## Pr2MgPdO6 [P21/c]
r²SCAN results
formation energy from the elements: -2.7 eV/atom

## K2PbSnBr2Cl4 [P1]
r²SCAN+rVV10 results
formation energy from the elements: -1.6 eV/atom

## BaSr2Be2O3TeSe [R3]
HSE06 results
formation energy from the elements: -2.5 eV/atom

## Nb4C5 [Pm], spin polarization neglected
r²SCAN results
formation energy from the elements: -0.3 eV/atom

## Sc6Ni13Pt3Si7 [R3m]
r²SCAN results
formation energy from the elements: -0.8 eV/atom

## C2H6BPO3 [P3]
r²SCAN+rVV10 results
formation energy from the elements: -1.0 eV/atom

## LiNd3CuTi(SO4)4(TeO3)4 [P1]
r²SCAN+U results
formation energy from the elements: -2.1 eV/atom

## MnCoRhSb [P4/nmm]
r²SCAN results
formation energy from the elements: -0.3 eV/atom

## ScMo2O6 [P21]
r²SCAN+U results
formation energy from the elements: -2.5 eV/atom

## Al3TiO6 [P1]
r²SCAN+U results
formation energy from the elements: -3.3 eV/atom

## LiCuNi8Co8Ga6O32 [P-4m2]
r²SCAN results
formation energy from the elements: -1.5 eV/atom

## Mg12Hf11CrB47C [Cm]
GGA-PBEsol results
formation energy from the elements: -0.5 eV/atom

## CaAgPO4 [Cmcm]
r²SCAN results
formation energy from the elements: -2.4 eV/atom

## dilithium acetylide (Li2C2) [Immm]
r²SCAN results
formation energy from the elements: -0.1 eV/atom
expt.: formation enthalpy -59.4 kJ/mol (298 K)

## trisodium orthovanadate (Na3VO4) [Pmn21]
r²SCAN results
formation energy from the elements: -2.3 eV/atom
expt.: Na3VO4 (phase not stated): formation enthalpy -420 kcal/mol (298 K)

## Rb2Sc5MgIr8Ge2 [I4/mmm]
r²SCAN+rVV10 results
formation energy from the elements: -0.7 eV/atom

## Ca3MgSnTe5 [P3m1]
r²SCAN results
formation energy from the elements: -1.4 eV/atom

## NaSrSbSe3 [P1]
r²SCAN+rVV10 results
formation energy from the elements: -1.3 eV/atom

## Zn8In7AlS16Cl8 [P2]
HSE06 results
formation energy from the elements: -1.0 eV/atom

## Cu2SiSe2S [Cc]
r²SCAN results
formation energy from the elements: -0.4 eV/atom

## 2H-molybdenum(IV) telluride
r²SCAN results
formation energy from the elements: -0.3 eV/atom
expt.: MoTe2 (P21/m): formation enthalpy -84 kJ/mol (powder, 298.15 K, quoted from O'Hare and Hope)

## PaCo2Sn [Fm-3m]
r²SCAN results
formation energy from the elements: -0.2 eV/atom

## CsHf9In2Bi3 [P-3m1]
r²SCAN+rVV10 results
formation energy from the elements: -0.3 eV/atom

## HfPtSi [Pnma]
r²SCAN results
formation energy from the elements: -1.2 eV/atom

## Ag3ScSb2S6 [R-3]
HSEsol results
formation energy from the elements: -0.6 eV/atom

## La7In3O2 [I4/mmm]
r²SCAN results
formation energy from the elements: -1.4 eV/atom

## Mn2BiTe [P-6m2]
r²SCAN results
formation energy from the elements: -0.2 eV/atom

## ZnGe2 [Cmcm]
r²SCAN results
formation energy from the elements: 0.2 eV/atom

## Sc3ON2 [P63/mmc]
r²SCAN results
formation energy from the elements: -2.5 eV/atom

## SrIn2Ta2O7 [I4/mmm]
r²SCAN+rVV10 results
formation energy from the elements: -2.6 eV/atom

## gadolinium titanate (Gd2Ti2O7) [Fd-3m]
HSE06 results
formation energy from the elements: -3.4 eV/atom
expt.: formation enthalpy -3.602 eV/atom (high-temperature oxide melt solution calorimetry)

## Sc2IF5 [P4/mbm]
r²SCAN results
formation energy from the elements: -3.8 eV/atom